Simulation summary

Ca2AgIn in Amm2 by PET-MAD-S 1.6 (machine-learned potential) (remark: without LO-TO splitting) -> highest optical phonon frequency at Γ 185 cm⁻¹
GaSc2InN4 in I4/mmm by MACE-MPA-0 (machine-learned potential) (remark: without LO-TO splitting) -> highest optical phonon frequency at Γ 486 cm⁻¹
KTaO3 in Pm-3m, +3% uniaxial strain along [110] by DFT (LDA) (remark: without LO-TO splitting) -> highest optical phonon frequency at Γ 565 cm⁻¹; vs lab value: unstrained KTaO3 (Pm-3m): highest zone-centre phonon = 546 cm⁻¹ (single crystal, 300 K, hyper-Raman scattering)
CdZnSeTe in R3m, -0.8% biaxial strain in the (0001) plane by DFT-PBE (remark: without LO-TO splitting) -> highest optical phonon frequency at Γ 196 cm⁻¹